Within PBE+U, Ca2V3Ag2O10 in I4/mmm is found to have an average volume per atom of 12 Å3/atom.
Within PBE+D3(BJ), AuBiF4 in Cmmm is found to have an average volume per atom of 20 Å3/atom.
TaNb2CN2 in Imm2 (+3% biaxial strain in the (001) plane) was studied in PBEsol, where its average volume per atom equals 11 Å3/atom.
Na2AlInSi4O12 in C2 (-1.2% biaxial strain in the (001) plane) was studied in PBE, where its average volume per atom equals 11 Å3/atom.
Within PET-MAD-S 1.6 (machine-learned potential), SnGe7Pb4 in P3m1 is found to have an average volume per atom of 30 Å3/atom.
Within PW91, Sc2S2Se in I-4m2 (at 3 GPa) is found to have an average volume per atom of 23 Å3/atom.
Ba3ZrHf2O9 in P4/mmm was studied in r2SCAN, where its average volume per atom equals 15 Å3/atom.
In4AlP5 in Cm (-1.5% uniaxial strain along [010]) was studied in PET-MAD-S 1.6 (machine-learned potential), where its average volume per atom equals 24 Å3/atom.
Sr2Co5Cd5 in P-6m2 was studied in PBE, where its average volume per atom equals 20 Å3/atom.
Within PBE, Pb4STe3 in Pm is found to have an average volume per atom of 34 Å3/atom.
Within MACE-MPA-0 (machine-learned potential), YLuTa2O8 in P2 (+1% biaxial strain in the (001) plane) is found to have an average volume per atom of 13 Å3/atom.
Within rigid-ion Morse (force field), Ba2SnTiO6 in Amm2 (remark: doubtful) is found to have an average volume per atom of 13 Å3/atom.
Within PBE+D3(BJ), SbNbP2Br2 in P-6m2 is found to have an average volume per atom of 21 Å3/atom.
HfZr3O8 in Pmm2 was studied in PET-MAD-S 1.6+D3(BJ) (machine-learned potential), where its average volume per atom equals 11 Å3/atom.
RuCu2Al6 in Fmmm was studied in PBE, where its average volume per atom equals 17 Å3/atom.
Within rSCAN, rock-salt SnSe (+1.2% biaxial strain in the (110) plane) is found to have an average volume per atom of 28 Å3/atom. As measured, unstrained SnSe (Fm-3m) has a volume of 27.27 Å³/atom (diffraction).
Within SCAN, Ru4HfZrSi4 in P4/mmm is found to have an average volume per atom of 15 Å3/atom.
Within r²SCAN+SOC, Nb3Se4 in P63/m is found to have an average volume per atom of 22 Å3/atom. Experiment gives it a volume of 21.48 Å³/atom (diffraction).
CuScW2O8 in P2 was studied in MACE-MPA-0 (machine-learned potential), where its average volume per atom equals 12 Å3/atom.
Within PET-OMat-S+D3(BJ) (machine-learned potential), BaSrTi2O6 in Pmm2 (remark: doubtful: the cell's symmetry or starting geometry may have kept it from a lower structure) is found to have an average volume per atom of 13 Å3/atom.
Zr2AgNi in P4/mmm was studied in PET-OMat-S (machine-learned potential), where its average volume per atom equals 18 Å3/atom.
Within r2SCAN, hexagonal diamond Sn in P63/mmc is found to have an average volume per atom of 35 Å3/atom. As measured, Sn (I41/amd) has a volume of 27.05 Å³/atom (diffraction).
Within PBE, YRe2SiC in Cmcm (+2% biaxial strain in the (001) plane) is found to have an average volume per atom of 16 Å3/atom.
Within revTPSS, Ru (at 8 GPa) is found to have an average volume per atom of 13 Å3/atom. In experiments on Ru (P63/mmc) at ambient pressure, the volume is 13.55 Å³/atom (diffraction).
Within r2SCAN, hcp Pt in P63/mmc is found to have an average volume per atom of 15 Å3/atom. In the lab, Pt (Fm-3m) shows a volume of 15.09 Å³/atom (diffraction).
Within PBE, Sc9V4Fe in P63/mmc is found to have an average volume per atom of 20 Å3/atom.
orthorhombic perovskite CsEuBr3 in Pnma was studied in PBE+U, where its average volume per atom equals 42 Å3/atom. Experimentally, it has a volume of 40.32 Å³/atom (299 K, diffraction).
Within PBE, NbVO4 in Cmmm is found to have an average volume per atom of 11 Å3/atom.
La2ZnSnO6 in R-3 was studied in SevenNet-l3i5 (machine-learned potential), where its average volume per atom equals 13 Å3/atom.
fcc Ir in Fm-3m (at 4.5 GPa) was studied in vdW-DF-C09, where its average volume per atom equals 14 Å3/atom. As measured, Ir (Fm-3m) at ambient pressure has a volume of 14.15 Å³/atom (diffraction).
HfZrN2 in P-6m2 was studied in PBE, where its average volume per atom equals 12 Å3/atom.
hexagonal-diamond Ge in P63/mmc (+2.4% biaxial strain in the (0001) plane) was studied in GFN1-xTB (tight binding), where its average volume per atom equals 25 Å3/atom. In the lab, unstrained Ge (Fd-3m) shows a volume of 22.63 Å³/atom (diffraction).